Simulation summary

* HfTi3 [Imm2], +2.4% uniaxial strain along [100]: DFT-PBEsol V/N 18.1 Å^3/atom
* InAlO3 [P63/mmc], at 3 GPa: PBEsol+D3(BJ) V/N 10.8 Å^3/atom
* Mn5B2As [I4/mcm]: DFT-PBE V/N 10.4 Å^3/atom
* GeTiO4 [P321]: DFT-PBEsol V/N 19.4 Å^3/atom
* HfZr4O10 [R-3m]: DFT-PBE V/N 11.1 Å^3/atom
* EuPtAlGe2 [Imm2]: MACE-MPA-0 (machine-learned potential) V/N 20.3 Å^3/atom
* Al3B5As8 [Pm], at 6 GPa: DFT (LDA) V/N 15.3 Å^3/atom
* Ir4C [Pm-3m]: DFT-PBE V/N 13.5 Å^3/atom
* L12 LuAl3: rSCAN V/N 18.1 Å^3/atom
* SrPbF4 [R-3m], +1% biaxial strain in the (0001) plane: MACE-MPA-0 (machine-learned potential) V/N 17.7 Å^3/atom
* SnPbSeTe [Pm]: PET-MAD-S 1.6 (machine-learned potential) V/N 32.0 Å^3/atom
* PtPdF8 [C2], +1% uniaxial strain along [100]: PET-MAD-S 1.6 (machine-learned potential) V/N 12.8 Å^3/atom
* CoCu2 [P-3m1]: WC V/N 11.1 Å^3/atom
* ZrTiSe4 [P-4m2]: MACE-MPA-0 (machine-learned potential) V/N 22.7 Å^3/atom; vs experiment: ZrTiSe4 (P2/m): volume = 23.13 Å³/atom (diffraction)
* CoAgCu2 [P4/mmm], at 5 GPa: DFT-PBE V/N 12.8 Å^3/atom
* Th3Al2 [P4/mbm], +3% biaxial strain in the (001) plane: DFT-r2SCAN V/N 28.4 Å^3/atom
* LiMnO2 [P-1], -3% biaxial strain in the (001) plane: DFT-PBE V/N 9.0 Å^3/atom; vs experiment: unstrained LiMnO2 (Pmmn): volume = 9.23 Å³/atom (diffraction)
* Ga2AlN3 [P3m1]: PET-MAD-S 1.6 (machine-learned potential) V/N 11.1 Å^3/atom
* WMo3S8 [Cm], -1% uniaxial strain along [010]: vdW-DF-cx V/N 17.4 Å^3/atom
* LaYRu6Sn4 [P6/mmm]: PET-OMat-S (machine-learned potential) V/N 20.0 Å^3/atom
* Ag3As [P63cm], +4.5% biaxial strain in the (0001) plane: PET-OMAD-S (machine-learned potential) V/N 18.6 Å^3/atom
* PtPb4 [P4/nbm], -1.5% biaxial strain in the (100) plane: SevenNet-0 (machine-learned potential) V/N 28.3 Å^3/atom; vs experiment: unstrained PtPb4 (P4/nbm): volume = 26.55 Å³/atom (diffraction)
* CdS [P63mc], at 4.5 GPa: DFT-PBE V/N 24.2 Å^3/atom; vs experiment: CdS (F-43m) at ambient pressure: volume = 24.81 Å³/atom (diffraction)
* FeCo2Cu [P4/mmm]: DFT-PBEsol V/N 10.9 Å^3/atom